Q: What does PBE+D3(BJ) give for hexagonal NbSSe (P6_3mc)?
A: The volume is 20.1 Å³/atom.

Task: estimate the CHGNet 0.3.0 (machine-learned potential) result for Ta2NbSi6 (C222) (-1.5% biaxial strain in the (001) plane).
Answer: volume 14.5 Å³/atom

Task: estimate the PET-OMat-S (machine-learned potential) result for InGaN2 (P-4m2).
Answer: volume 13.8 Å³/atom

Task: estimate the PBE+U result for Mg2Gd3Ni6 (Im-3m).
Answer: volume 17.2 Å³/atom

Q: What does TPSS give for rhombohedral Ti2NbVN4 (R3m)?
A: The volume is 9.7 Å³/atom.

Task: estimate the r2SCAN result for trigonal Sn2Si (P3m1).
Answer: volume 29.8 Å³/atom

Q: What does PBEsol give for trigonal LaYGa2O6 (P3m1)?
A: The volume is 12.2 Å³/atom.

Task: estimate the PBE result for Nb2CN (P3m1) (-3% uniaxial strain along [1-100]).
Answer: volume 13.6 Å³/atom

Task: estimate the LDA result for cubic SnBi (Fm-3m).
Answer: volume 30.2 Å³/atom

Q: What does LDA give for Ga4SeS3 (P3m1)?
A: The volume is 21.6 Å³/atom.

Q: What does PBEsol give for ScInAlN3 (P3m1)?
A: The volume is 10.7 Å³/atom.

Q: What does PET-OMat-S (machine-learned potential) give for tetragonal InSc3N4 (P4/mmm)?
A: The volume is 11.9 Å³/atom.

Q: What does PBE give for orthorhombic MgHg2ZnO4 (Pmmm) (8 GPa)?
A: The volume is 12.3 Å³/atom.

Task: estimate the PBEsol result for WTiRu2O8 (P2/m) (-1.5% uniaxial strain along [001]).
Answer: volume 10.6 Å³/atom

Q: What does WC give for wurtzite CdS?
A: The volume is 24.7 Å³/atom.
As measured, it has a volume of 25.12 Å³/atom (diffraction).

Q: What does r2SCAN give for RuCo2NiSi8 (R3m) (-4.5% uniaxial strain along [11-20])?
A: The volume is 13.0 Å³/atom.

Task: estimate the SevenNet-0 (machine-learned potential) result for hexagonal HfTaN2 (P-6m2).
Answer: volume 11.1 Å³/atom

Task: estimate the PBE result for cubic Cr2CoGa (Fm-3m).
Answer: volume 12.9 Å³/atom

Q: What does PET-OMat-S (machine-learned potential) give for Zintl phase NaTl?
A: The volume is 28.0 Å³/atom.
In experiments on NaTl (Fd-3m), the volume is 26.19 Å³/atom (diffraction).

Q: What does SevenNet-0 (machine-learned potential) give for orthorhombic BaPbZr2O6 (Pmm2) (+1.5% biaxial strain parallel to (001))?
A: The volume is 15.6 Å³/atom.

Q: What does PBE+D3(BJ) give for SiS2 (P63/mmc)?
A: The volume is 17.5 Å³/atom.
As measured, SiS2 (I-42d) has a volume of 21.34 Å³/atom (diffraction).

Task: estimate the PET-MAD-S 1.6 (machine-learned potential) result for orthorhombic Co3NiSi8 (Cmmm) (+0.8% biaxial strain parallel to (001)).
Answer: volume 12.7 Å³/atom

Task: estimate the PBEsol result for orthorhombic TaNb2P3 (Imm2).
Answer: volume 15.5 Å³/atom

Task: estimate the LDA result for zinc-blende SnGe (-3% biaxial strain parallel to (001)).
Answer: volume 26.3 Å³/atom